First-principles data

Ge2Si in Imm2, -1.5% uniaxial strain along [001]; DFT (r2SCAN); volume per atom 21.6 Å^3/atom
CdIn<sub>2</sub>SiAsP<sub>3</sub> in Cm; PET-OMAD-S (machine-learned potential); isotropic aggregate V<sub>S</sub> 2.620 km/s; θ<sub>D</sub>^el 302.8 K
In7P2As2Sb3 in R3m, +2.4% uniaxial strain along [0001], other dimensions held; DFT (PBEsol); min. optical phonon freq. at Γ (imag. as negative) 21.93 cm^-1
WC-type RuB; DFT (r2SCAN); θ<sub>D</sub>^el 699.6 K
ScBiSb2Se2Te4 in Pm, +1.5% biaxial strain in the (010) plane; HSE06+D3(BJ); calculated smallest direct gap 1.256 eV
CdZnSSe in R3m, -4.5% uniaxial strain along [0001]; hybrid DFT (HSE06); calculated E<sub>g</sub> 1.83 eV; vs experiment: Cd0.5Zn0.5S0.5Se0.5 (wurtzite, P63mc): band gap = 2.45 eV (film, 300 K, optical transmission)
SrEuPt<sub>2</sub>Ge<sub>6</sub> in Amm2; DFT (PBEsol) (remark: without LO-TO splitting); highest phonon wavenumber at q = 0 (without LO–TO splitting) 253 cm^-1
Y<sub>3</sub>ScPt<sub>4</sub>Sb<sub>4</sub> in P-43m; DFT-LDA; E<sub>form</sub> -1.24 eV per atom